Crystal, Space group, System, Method, Remark, Result, expt.
Al4GeSiO10, Amm2, "neutral H interstitial, 48-atom cell, from the pure elements", MACE-MPA-0+D3(BJ) (machine-learned potential), -, formation enthalpy 1.20 eV, -
Ca6 Sn1 Zn5 (100) surface, No. 71, 7.7 Å slab, OFR2, doubtful: it includes the strain energy of another functional's geometry, specific surface energy 0.74 J m-2, -
Ag1 Au2 Ga2 Sc1 (112̄0) surface, No. 164, 8.9 Å slab, r²SCAN, -, vacuum work function 4.40 eV, -
Ag1 C1 N1 O1, No. 148, "O-site S (SO), site fraction 1/6", DD-r²SCANH, -, calculated widest gap in the density of states around E_F 4.639 eV; calculated E_LUMO − E_HOMO 4.639 eV, -
C3 Si8 Sn3, No. 8, -, HSE06, -, mean density of states in a window of roughly ±0.4 eV centred on E_F 0.137 states/eV per atom, -
BeV2O6, C2, "neutral V interstitial, 36-atom cell", r²SCAN, -, M_tot per cell 5 μ_B, -
Ag3 P1 Se4 (100) surface, No. 31, 11.8 Å slab, r²SCAN, -, specific surface energy 0.27 J m-2, -
Hg1 Mg1 Se2 Te2 Zn2, No. 5, -, r²SCAN, -, hole conductivity effective mass (directional harmonic mean) 0.295 m₀; mixing enthalpy with respect to I4̄2m MgHgZn₂Se₄ and I4̄2m MgHgZn₂Te₄ 9.690 meV per atom, -
S4 Ta1 W1, No. 51, -, HSEsol, -, calculated band gap 0.00 eV, -
BiInO3, Pna21, -, HSE06, -, cell parameter a 5.939 Å; unit cell dimension b 5.609 Å; length of lattice vector c 8.511 Å; ρ 8.711 g/cm3; mean nearest-neighbor separation 2.143 Å; minimum atomic pair distance r_min 2.135 Å, "a = 5.955, b = 5.602, c = 8.386 Å (diffraction, on the paper's own axes)"
Bi1 Cl6 Co1 Rb1 (112̄0) surface, No. 149, 10.0 Å slab, HSE06, -, magnetic moment per atom 0.33 μB per atom, -
La3 Sc1 Zn4 (110) surface, No. 123, 9.8 Å slab, r²SCAN, -, mean density of states in a window of roughly ±0.2 eV centred on E_F 1.091 states/eV per atom, -